Task: estimate the PBE result for cubic PdAu₇ (Fm3̄m).
Answer: lattice parameter a 8.256 Å, ρ_calc 17.53 g/cm³ and average nearest-neighbour interatomic distance 2.919 Å

Task: estimate the SevenNet-0 (machine-learned potential) result for cubic SiGa (Fm3̄m).
Answer: cell volume per atom 17.6 Å3/atom

Q: What does PBEsol give for β-CrPO4 (Cmcm) (remark: not the ground state)?
A: The cell volume per atom is 10.2 Å3/atom.
Experimentally, CrPO4 (Imma) has a volume of 11.74 Å³/atom (diffraction).

Q: What does r2SCAN give for a nanosheet of TiSTe (with the lattice vectors of HfSTe)?
A: The average nearest-neighbour interatomic distance is 2.587 Å, the height difference Δz between the highest and lowest atoms is 2.876 Å and the average distance from the Ti site to its 3 nearest neighbors is 2.456 Å.

Task: estimate the HSE06@PBE result for orthorhombic SnHf₂SiO₈ (Pmmn).
Answer: calculated band gap 4.63 eV

Task: estimate the r2SCAN result for tetragonal Ba₂ScTaO₆ (P4/mmm) (biaxial ε∥ = -1.2%, (001) plane).
Answer: cell volume per atom 13.8 Å3/atom

Task: estimate the PBEsol result for wurtzite CdS (P6₃mc) (+1.2% strain applied along the [0001] axis).
Answer: lattice parameter a 4.109 Å, cell length c 6.792 Å, ρ_calc 4.832 g/cm³, average nearest-neighbour interatomic distance 2.524 Å, min. S–1NN distance 2.524 Å and longest S bond length in the first coordination shell 2.533 Å
In the lab, unstrained CdS (P63mc) shows a = 5.83 Å. In the lab, unstrained CdS (hexagonal, P63mc) shows a density of 4.82 g/cm³ (298 K).

Task: estimate the LDA result for orthorhombic NiZnSn₈ (C222) (+1.5% biaxial strain in (100), no Poisson relaxation).
Answer: electronic density of states near the Fermi level (within about 0.2 eV) 0.502 states/eV per atom

Q: What does r2SCAN give for orthorhombic Ta₃Al₅ (Pmmm) (biaxial ε∥ = -1.2%, (010) plane)?
A: The lattice parameter a is 3.805 Å, the unit-cell parameter b is 4.112 Å, the cell length c is 8.143 Å, the ρ_calc is 8.834 g/cm³, the average nearest-neighbour interatomic distance is 2.739 Å and the min. Al–1NN distance is 2.689 Å.

Task: estimate the PBEsol result for 2H-CuGaO₂ (P6₃/mmc) (biaxial ε∥ = +3%, (0001) plane).
Answer: elastic strain energy 16.08 meV/atom and mean in-plane stress σ∥ (positive = tensile) 7.461 GPa

Task: estimate the r2SCAN result for Lu2ScAlO6 (I4/m).
Answer: electron effective mass m* 0.89 m₀

Task: estimate the LDA result for rhombohedral Sn₄S₇Se (R3m) (biaxial ε∥ = -1.6%, (101̄0) plane).
Answer: elastic strain energy 3.706 meV/atom and mean in-plane stress σ∥ (positive = tensile) -1.589 GPa

Q: What does PET-OMat-S+D3(BJ) (machine-learned potential) give for trigonal HfSnS₄ (P3̄m1) (+1% strain applied along the [112̄0] axis)?
A: The cell volume per atom is 22.2 Å3/atom.

Task: estimate the r2SCAN result for rhombohedral KMnSbO₄ (R3̄).
Answer: magnetic moment per atom 0.00 μB/atom

Q: What does r2SCAN give for In2YAlN4 (I-4)?
A: The electron effective mass m* is 0.27 m₀.

Task: estimate the PBE result for rhombohedral MgCr₄Se₈ (R3m).
Answer: calculated band gap 0.00 eV

Task: estimate the PBE result for orthorhombic Cs₂TaNbO₆ (Pmm2).
Answer: G_Hill 29.69 GPa, aggregate Young's modulus Y (VRH) 77.25 GPa, VRH Poisson's ratio 0.301, polycrystalline P-wave velocity 4.289 km s⁻¹ and transverse acoustic velocity vT in polycrystalline form 2.289 km s⁻¹

Task: estimate the PET-OMat-S (machine-learned potential) result for tetragonal HfSi₅N₈ (I4̄) (remark: doubtful: the cell is unstable against strain in DFT).
Answer: C44 133.8 GPa, VRH Poisson's ratio 0.368, polycrystalline P-wave velocity 7.979 km s⁻¹, transverse acoustic velocity vT in polycrystalline form 3.641 km s⁻¹ and elastic Debye temperature θD 554.7 K

Q: What does PBE give for L10 CoPd (AFM stacking of FM (001) layers)?
A: The cell volume per atom is 13.4 Å3/atom.

Q: What does GLLB-SC give for cubic CsPbBr₃ (Pm3̄m) ([110]–[001] shear strain: +1.5%)?
A: The electron effective mass m* is 0.24 m₀.

Q: What does PBEsol give for orthorhombic SnPb₃S₄ (Cmmm) (at 2 gigapascals)?
A: The longest S bond length in the first coordination shell is 2.938 Å and the relative volume variation is -3.096 %.

Q: What does PW91 give for monoclinic Hf₂WSiO₈ (Pm) (remark: doubtful: it includes the strain energy of another functional's geometry)?
A: The ΔEf is -2.77 eV per atom.

Q: What does r2SCAN give for tetragonal PdHgPb₄ (I422) (-1% strain applied along the [001] axis)?
A: The lattice parameter a is 7.471 Å, the cell length c is 5.668 Å, the ρ_calc is 11.92 g/cm³, the average nearest-neighbour interatomic distance is 3.043 Å, the min. Pd–1NN distance is 2.834 Å and the longest Pd bond length in the first coordination shell is 3.148 Å.

Q: What does LDA (VWN) give for trigonal TiHfSe₄ (P3̄m1) (remark: doubtful)?
A: The electronic density of states near the Fermi level (within about 0.2 eV) is 0.217 states/eV per atom.

Task: estimate the WC result for tetragonal Co₂NiSi₆ (I4/mmm) (+1% strain applied along the [110] axis).
Answer: electronic density of states near the Fermi level (within about 0.2 eV) 0.255 states/eV per atom

Task: estimate the PBEsol result for rutile HfO₂.
Answer: cell volume per atom 12.4 Å3/atom
Measurements on HfO2 (P21/c) find a volume of 11.53 Å³/atom (diffraction).

Q: What does PBE give for hexagonal Ti₃Hf₂CrN₆ (P6̄) (with the lattice vectors of Ti₃CrMo₂N₆) (remark: doubtful)?
A: The electronic density of states near the Fermi level (within about 0.4 eV) is 0.490 states/eV per atom.

Q: What does PBEsol give for tetragonal Ba₂BiNbO₆ (P4/mmm)?
A: The cell volume per atom is 15.6 Å3/atom.

Q: What does PBE give for tetragonal Ba₃Ti₂SnO₉ (P4/mmm) (at 8 gigapascals)?
A: The cell volume per atom is 13.0 Å3/atom.

Task: estimate the PET-MAD-S 1.6+D3(BJ) (machine-learned potential) result for monoclinic Bi₂Sb₂Se₃Te₃ (Cm).
Answer: cell volume per atom 30.8 Å3/atom

Task: estimate the SevenNet-0 (machine-learned potential) result for rhombohedral MgCdZn₂O₄ (R3m) (remark: without LO-TO splitting).
Answer: highest phonon wavenumber at q = 0 (without LO–TO splitting) 564 cm^-1

Task: estimate the PBEsol result for Ba2SrPb3O9 (Pm).
Answer: ρ_calc 8.000 g/cm³, average nearest-neighbour interatomic distance 2.260 Å, lattice parameter a 4.296 Å, unit-cell parameter b 4.264 Å, cell length c 12.78 Å and lattice angle β of the conventional cell 90.74 degrees